DFT results

Q: What does DFT (PBE) give for the (100) ordered Mg0.75Zn0.25O surface (I4/mmm, No. 139) (6.4 Å slab)?
A: The valence band maximum below the vacuum level is 4.8 eV.

In the lab, CdSe (phase not stated) shows an ionisation energy of 6.62 eV (single crystal, (110) face, 1x1 surface).
Task: estimate the DFT (PBE) result for the (110) surface of zinc-blende CdSe (F-43m) (8.7 Å film).
Answer: valence band maximum below the vacuum level 5.7 eV

Experiment gives GaN (P63mc) an ionisation energy of 7.5 eV (p-type; sum of electron affinity and band gap).
Task: estimate the DFT (PBE) result for the (110) zinc-blende GaN surface (F-43m, No. 216) (11.1 Å slab).
Answer: valence band maximum below the vacuum level 5.8 eV

Q: What does DFT (PBE) give for the (11-20) surface of PbSnSSe (R3m) (4.3 Å film)?
A: The valence band maximum below the vacuum level is 4.7 eV.

Task: estimate the rev-vdW-DF2 result for a free-standing 2D crystal of BN (Fmm2, No. 42) (number of layers: 3).
Answer: valence band maximum below the vacuum level 5.9 eV

Q: What does HSE06 hybrid DFT give for a sheet of BiSbSTe2 (R3m) (1 layer) (remark: doubtful)?
A: The valence band maximum below the vacuum level is 5.1 eV.

Q: What does optB86b-vdW give for the (001) surface of SrCuO2 (Cmcm) (8.0 Å film)?
A: The valence band maximum below the vacuum level is 4.2 eV.

Task: estimate the DFT (PBEsol) result for the (010) CaV2O6 surface (C2/m, No. 12) (3.7 Å slab).
Answer: valence band maximum below the vacuum level 7.2 eV

Q: What does DFT (PBEsol) give for a neutral Se vacancy in a sheet of WSSe (36-atom cell) (remark: doubtful)?
A: The valence band maximum below the vacuum level is 5.2 eV.

Task: estimate the DFT-LDA result for a free-standing 2D crystal of ordered GeS0.5Se0.5.
Answer: valence band maximum below the vacuum level 4.6 eV

Task: estimate the DFT (PBE) result for the (11-20) surface of NaYS2 (R-3m) (8.0 Å film).
Answer: valence band maximum below the vacuum level 5.1 eV

Q: What does PBE+D3(BJ) give for the (001) ordered Sn0.5Ge0.5O2 surface (P-42_1m, No. 113) (12.2 Å slab)?
A: The valence band maximum below the vacuum level is 5.8 eV.

When CdS (P63mc) is measured, the ionisation energy is 7.21 eV.
Task: estimate the HSE06@PBE result for the (11-20) wurtzite CdS surface (P6_3mc, No. 186) (8.2 Å slab).
Answer: valence band maximum below the vacuum level 6.8 eV

Task: estimate the DFT (PBE) result for a (101) slab of HfO2 (around 9 angstroms thick, outermost oxygen swapped out for sulfur).
Answer: valence band maximum below the vacuum level 7.3 eV

Q: What does r2SCAN+D4 give for a free-standing 2D crystal of AlBN2?
A: The valence band maximum below the vacuum level is 5.5 eV.

Q: What does PW91 give for the (11-20) wurtzite BeO surface (13.5 Å slab)?
A: The valence band maximum below the vacuum level is 7.4 eV.

Task: estimate the PBE0@PBE result for the (010) surface of Cd2ZnSeTe2 (Imm2) (8.7 Å film).
Answer: valence band maximum below the vacuum level 6.0 eV

As measured, the (10-10) surface of ZnO (P63mc) has an ionisation energy of 7.82 eV ((10-10) face).
Q: What does r2SCAN meta-GGA give for the (10-10) B4 ZnO surface (11.2 Å slab)?
A: The valence band maximum below the vacuum level is 6.0 eV.

Experimentally, TiO2 (P42/mnm) has an ionisation energy of 7.57 eV (single crystal, (001) face, UPS work function plus XPS valence-band edge).
Task: estimate the r2SCAN meta-GGA result for the (001) baddeleyite-type TiO2 surface (9.9 Å slab).
Answer: valence band maximum below the vacuum level 8.0 eV

Task: estimate the HSE06 hybrid DFT result for the (110) chalcopyrite AgInSe2 surface (I-42d, No. 122) (10.9 Å slab).
Answer: valence band maximum below the vacuum level 6.2 eV

When SiO2 (amorphous) is measured, the ionisation energy is 9.4 eV.
Q: What does DFT (PBEsol) give for the (001) alpha-cristobalite SiO2 surface (P4_12_12, No. 92) (7.0 Å slab)?
A: The valence band maximum below the vacuum level is 8.1 eV.

Task: estimate the PBEsol+D3 result for a Cl-for-I substitution (2-fold site) in a sheet of TeI (sublattice concentration 1/16).
Answer: valence band maximum below the vacuum level 5.4 eV

Task: estimate the HSEsol result for a free-standing 2D crystal of MoSeTe (P6_3mc, No. 186) (number of layers: 3) (remark: doubtful).
Answer: valence band maximum below the vacuum level 5.9 eV

Task: estimate the DFT-LDA result for a free-standing 2D crystal of 1T-SnSe2 (P-3m1, No. 164) (number of layers: 2).
Answer: valence band maximum below the vacuum level 6.1 eV

Q: What does DFT (PBEsol) give for a free-standing 2D crystal of ordered MgBr1.5Cl0.5?
A: The valence band maximum below the vacuum level is 6.6 eV.

Task: estimate the WC result for the (11-20) Tl3AsSe3 surface (R3m, No. 160) (4.9 Å slab).
Answer: valence band maximum below the vacuum level 4.4 eV

Task: estimate the DFT (PBEsol) result for the (110) ordered Sc0.8Ga0.2N surface (C2/m, No. 12) (8.9 Å slab).
Answer: valence band maximum below the vacuum level 3.5 eV

Q: What does PW91 give for a (110) slab of AlN (around 11 angstroms thick, outermost aluminum swapped out for boron)?
A: The valence band maximum below the vacuum level is 6.5 eV.

Q: What does DFT (PBEsol) give for the (001) surface of HfTiO4 (P21) (15.1 Å film)?
A: The valence band maximum below the vacuum level is 4.4 eV.

Task: estimate the DFT (PBE) result for the (10-11) corundum-type Ga2O3 surface (6.2 Å slab).
Answer: valence band maximum below the vacuum level 7.8 eV

Task: estimate the DFT (PBE) result for the (11-20) Al2NP surface (P3m1, No. 156) (8.7 Å slab).
Answer: valence band maximum below the vacuum level 5.1 eV

Q: What does DFT (PBEsol) give for the (010) surface of fergusonite LaNbO4 (C2/c) (11.4 Å film)?
A: The valence band maximum below the vacuum level is 6.9 eV.